First-principles data

Task: estimate the r²SCAN+D3(BJ) result for Cu4ZrS4 (space group I-42m) (+1.6% biaxial strain in the (110) plane).
Answer: volume 18 Å³ per atom

Task: estimate the HSE result for BaCuO4 (space group P-1).
Answer: volume 15 Å³ per atom

Task: estimate the GGA-PBEsol result for Rb₂PbZnF₆ (space group Fm3̄m, no. 225) (under 5 GPa pressure).
Answer: volume 16 Å³ per atom

Task: estimate the PET-OMat-S (machine-learned potential) result for RhNiCuSi (space group F-43m).
Answer: volume 12 Å³ per atom

Q: What does WC give for CsCdTlF₄ (space group I4mm, no. 107)?
A: The volume is 20 Å³ per atom.

Q: What does HISS give for Ir₂ZnZr (space group I4/mmm, no. 139)?
A: The volume is 15 Å³ per atom.

Q: What does HSE give for MoRu2Si (space group P4/mmm)?
A: The volume is 13 Å³ per atom.

Task: estimate the PET-OMat-S (machine-learned potential) result for YAuAgAl (space group Imm2, no. 44).
Answer: volume 20 Å³ per atom

Task: estimate the PBEsol0 result for KO₃At (space group R3c, no. 161).
Answer: volume 16 Å³ per atom

Q: What does r²SCAN+D3(BJ) give for HfSnPt2Se8 (space group P2/m) (-1.2% uniaxial strain along [100])?
A: The volume is 24 Å³ per atom.

Task: estimate the r²SCAN result for YNi₄Ga (space group Cmmm, no. 65).
Answer: volume 14 Å³ per atom

As measured, Lu2WO6 (P2/c) has a volume of 11.96 Å³/atom (300 K, diffraction).
Task: estimate the PET-MAD-S 1.6 (machine-learned potential) result for Lu₂WO₆ (space group I4̄2m, no. 121).
Answer: volume 14 Å³ per atom